{"formula": "cuprite cuprous oxide", "xc": "GGA-PBE", "Hill-averaged shear modulus G_H [GPa]": 8.06, "Young's modulus (Voigt–Reuss–Hill average) [GPa]": 23.60, "single-crystal elastic constant C11 [GPa]": 122.9, "single-crystal elastic constant C12 [GPa]": 104.8, "single-crystal elastic constant C44 [GPa]": 7.46, "expt.": "shear modulus = 10.3 GPa (single crystal, ultrasonic), Young's modulus = 30.1 GPa, C11 = 121 GPa, C12 = 105 GPa (cuprite, simple cubic, quoted earlier experiment), C44 = 10.9 GPa (cubic)"}
{"formula": "ordered GaAs0.5Sb0.5", "sg": "P3m1", "xc": "PET-OMat-S+D3(BJ) (machine-learned potential)", "Hill-averaged shear modulus G_H [GPa]": 30.20, "Young's modulus (Voigt–Reuss–Hill average) [GPa]": 76.98, "single-crystal elastic constant C11 [GPa]": 101.0, "single-crystal elastic constant C12 [GPa]": 41.86, "single-crystal elastic constant C13 [GPa]": 25.40, "single-crystal elastic constant C33 [GPa]": 125.2}
{"formula": "cubic lithium bismuthide", "xc": "GGA-PBE", "Hill-averaged shear modulus G_H [GPa]": 21.43, "Young's modulus (Voigt–Reuss–Hill average) [GPa]": 51.41, "single-crystal elastic constant C11 [GPa]": 39.02, "single-crystal elastic constant C12 [GPa]": 23.27, "single-crystal elastic constant C44 [GPa]": 40.75}
{"formula": "W2PtAl5", "sg": "P4/mmm", "xc": "EAM (force field)", "Hill-averaged shear modulus G_H [GPa]": 28.14, "Young's modulus (Voigt–Reuss–Hill average) [GPa]": 78.42, "single-crystal elastic constant C11 [GPa]": 166.6, "single-crystal elastic constant C12 [GPa]": 145.9, "single-crystal elastic constant C13 [GPa]": 105.7, "single-crystal elastic constant C33 [GPa]": 118.5}
{"formula": "RbCsGeF6", "sg": "P3m1", "xc": "SevenNet-l3i5 (machine-learned potential)", "Hill-averaged shear modulus G_H [GPa]": 7.50, "Young's modulus (Voigt–Reuss–Hill average) [GPa]": 18.87, "single-crystal elastic constant C11 [GPa]": 36.59, "single-crystal elastic constant C12 [GPa]": 13.48, "single-crystal elastic constant C13 [GPa]": 6.47, "single-crystal elastic constant C33 [GPa]": 11.93}
{"formula": "Al3NAs2", "sg": "I-4m2", "xc": "PBE+D3(BJ)", "Hill-averaged shear modulus G_H [GPa]": 48.41, "Young's modulus (Voigt–Reuss–Hill average) [GPa]": 123.7, "single-crystal elastic constant C11 [GPa]": 178.9, "single-crystal elastic constant C12 [GPa]": 51.52, "single-crystal elastic constant C13 [GPa]": 70.05}
{"formula": "ordered CuAl0.5Ga0.5O2", "sg": "P-3m1", "xc": "GGA-PBEsol", "Hill-averaged shear modulus G_H [GPa]": 70.64, "Young's modulus (Voigt–Reuss–Hill average) [GPa]": 186.7, "single-crystal elastic constant C11 [GPa]": 268.0, "single-crystal elastic constant C12 [GPa]": 82.59, "single-crystal elastic constant C13 [GPa]": 102.5}
{"formula": "TiTaAl6", "sg": "Cmmm", "xc": "PET-MAD-S 1.6 (machine-learned potential)", "Hill-averaged shear modulus G_H [GPa]": 98.57, "Young's modulus (Voigt–Reuss–Hill average) [GPa]": 228.4, "Hill-averaged Poisson ratio": 0.159, "longitudinal sound speed in the polycrystalline material [km/s]": 6.836, "transverse wave speed c_T in a polycrystalline solid [km/s]": 4.354, "Debye temperature from elastic constants [K]": 570.3}
{"formula": "cubic diamond (carbon)", "xc": "GGA-PBE", "Hill-averaged shear modulus G_H [GPa]": 520.7, "Young's modulus (Voigt–Reuss–Hill average) [GPa]": 1113, "single-crystal elastic constant C11 [GPa]": 1053, "single-crystal elastic constant C12 [GPa]": 119.0, "single-crystal elastic constant C44 [GPa]": 560.0, "expt.": "shear modulus = 535.7 GPa (diamond, isotropic polycrystal average), Young's modulus = 1141 GPa (diamond), C11 = 1076 GPa (diamond, 300 K), C12 = 125 GPa (diamond, single crystal, 298 K, adiabatic), C44 = 578 GPa (single crystal, 300 K)"}
{"formula": "ordered Pb2Sn0.25Si0.25Ge0.5", "sg": "I4/mmm", "xc": "PET-OMat-S (machine-learned potential)", "Hill-averaged shear modulus G_H [GPa]": 3.46, "Young's modulus (Voigt–Reuss–Hill average) [GPa]": 10.09, "single-crystal elastic constant C11 [GPa]": 49.10, "single-crystal elastic constant C12 [GPa]": 35.52, "single-crystal elastic constant C13 [GPa]": 33.80, "single-crystal elastic constant C33 [GPa]": 49.22}
{"formula": "cadmium sulfide", "sg": "F-43m", "case": "in the CdSe lattice", "xc": "r2SCAN meta-GGA", "Hill-averaged shear modulus G_H [GPa]": 18.93, "Young's modulus (Voigt–Reuss–Hill average) [GPa]": 47.49, "single-crystal elastic constant C11 [GPa]": 48.24, "single-crystal elastic constant C12 [GPa]": 24.22, "single-crystal elastic constant C44 [GPa]": 25.68, "expt.": "unstrained CdS (P63mc): shear modulus = 15 GPa, Young's modulus = 45 GPa"}
{"formula": "Al4NAs2Sb", "sg": "Pmm2", "xc": "PET-OMAD-S (machine-learned potential)", "Hill-averaged shear modulus G_H [GPa]": 31.44, "Young's modulus (Voigt–Reuss–Hill average) [GPa]": 83.25, "Hill-averaged Poisson ratio": 0.324, "longitudinal sound speed in the polycrystalline material [km/s]": 5.448, "transverse wave speed c_T in a polycrystalline solid [km/s]": 2.779, "Debye temperature from elastic constants [K]": 341.1}
{"formula": "Sc2YN3", "sg": "I4/mmm", "xc": "PET-OMAD-S (machine-learned potential)", "Hill-averaged shear modulus G_H [GPa]": 145.6, "Young's modulus (Voigt–Reuss–Hill average) [GPa]": 345.1, "single-crystal elastic constant C11 [GPa]": 377.8, "single-crystal elastic constant C12 [GPa]": 91.11, "single-crystal elastic constant C13 [GPa]": 80.41, "single-crystal elastic constant C33 [GPa]": 382.8}
{"formula": "PtCoAl2", "sg": "P4/mmm", "xc": "SevenNet-0 (machine-learned potential)", "Hill-averaged shear modulus G_H [GPa]": 35.62, "Young's modulus (Voigt–Reuss–Hill average) [GPa]": 99.82, "single-crystal elastic constant C11 [GPa]": 180.8, "single-crystal elastic constant C12 [GPa]": 151.5, "single-crystal elastic constant C13 [GPa]": 164.6, "single-crystal elastic constant C33 [GPa]": 218.1}
{"formula": "ordered Hg0.5Zn0.5S0.5Se0.5", "sg": "R3m", "xc": "PET-OMAD-S (machine-learned potential)", "Hill-averaged shear modulus G_H [GPa]": 20.68, "Young's modulus (Voigt–Reuss–Hill average) [GPa]": 55.66, "single-crystal elastic constant C11 [GPa]": 91.80, "single-crystal elastic constant C12 [GPa]": 44.49, "single-crystal elastic constant C13 [GPa]": 41.17, "single-crystal elastic constant C33 [GPa]": 105.2}
{"formula": "Zn4SeO7", "sg": "F-43m", "case": "in the Zn4TeO7 lattice", "xc": "PET-MAD-S 1.6 (machine-learned potential)", "Hill-averaged shear modulus G_H [GPa]": 35.80, "Young's modulus (Voigt–Reuss–Hill average) [GPa]": 95.78, "single-crystal elastic constant C11 [GPa]": 120.0, "single-crystal elastic constant C12 [GPa]": 87.63, "single-crystal elastic constant C44 [GPa]": 60.43, "Hill-averaged Poisson ratio": 0.338}
{"formula": "Fe7Co", "sg": "Cmmm", "xc": "MEAM (force field)", "Hill-averaged shear modulus G_H [GPa]": 80.82, "Young's modulus (Voigt–Reuss–Hill average) [GPa]": 211.1, "Hill-averaged Poisson ratio": 0.306, "longitudinal sound speed in the polycrystalline material [km/s]": 6.008, "transverse wave speed c_T in a polycrystalline solid [km/s]": 3.176, "Debye temperature from elastic constants [K]": 466.2}
{"formula": "AuZn3", "sg": "Pm-3m", "case": "in the AuCu3 lattice", "xc": "PET-OMAD-S (machine-learned potential)", "Hill-averaged shear modulus G_H [GPa]": 49.71, "Young's modulus (Voigt–Reuss–Hill average) [GPa]": 138.6, "single-crystal elastic constant C11 [GPa]": 252.9, "single-crystal elastic constant C12 [GPa]": 200.9, "single-crystal elastic constant C44 [GPa]": 76.60}
{"formula": "ordered Sc0.6Ga0.2Al0.2N", "sg": "Cm", "xc": "PET-OMAD-S (machine-learned potential)", "Hill-averaged shear modulus G_H [GPa]": 136.9, "Young's modulus (Voigt–Reuss–Hill average) [GPa]": 338.1, "Hill-averaged Poisson ratio": 0.235, "longitudinal sound speed in the polycrystalline material [km/s]": 9.009, "transverse wave speed c_T in a polycrystalline solid [km/s]": 5.304, "Debye temperature from elastic constants [K]": 804.6}
{"formula": "Zr6PtGa2", "sg": "P-62m", "xc": "SevenNet-0 (machine-learned potential)", "Hill-averaged shear modulus G_H [GPa]": 7.97, "Young's modulus (Voigt–Reuss–Hill average) [GPa]": 23.30, "single-crystal elastic constant C11 [GPa]": 122.2, "single-crystal elastic constant C12 [GPa]": 103.2, "single-crystal elastic constant C13 [GPa]": 89.26, "single-crystal elastic constant C33 [GPa]": 110.6}
{"formula": "InGaS2", "sg": "P-6m2", "xc": "PET-OMat-S+D3(BJ) (machine-learned potential)", "Hill-averaged shear modulus G_H [GPa]": 19.00, "Young's modulus (Voigt–Reuss–Hill average) [GPa]": 47.81, "single-crystal elastic constant C11 [GPa]": 89.60, "single-crystal elastic constant C12 [GPa]": 28.98, "single-crystal elastic constant C13 [GPa]": 12.27, "single-crystal elastic constant C33 [GPa]": 39.73}
{"formula": "CaCdCl4", "sg": "P2/m", "xc": "PBE+D3(BJ)", "Hill-averaged shear modulus G_H [GPa]": 9.05, "Young's modulus (Voigt–Reuss–Hill average) [GPa]": 23.25, "Hill-averaged Poisson ratio": 0.285}
{"formula": "CaZrCo4Si4", "sg": "C2/m", "xc": "PET-OMat-S (machine-learned potential)", "Hill-averaged shear modulus G_H [GPa]": 90.50, "Young's modulus (Voigt–Reuss–Hill average) [GPa]": 225.2}
{"formula": "Hf2SiN4", "sg": "Cc", "xc": "SevenNet-0 (machine-learned potential)", "Hill-averaged shear modulus G_H [GPa]": 78.48, "Young's modulus (Voigt–Reuss–Hill average) [GPa]": 203.9, "Hill-averaged Poisson ratio": 0.299, "longitudinal sound speed in the polycrystalline material [km/s]": 5.557, "transverse wave speed c_T in a polycrystalline solid [km/s]": 2.976, "Debye temperature from elastic constants [K]": 434.6}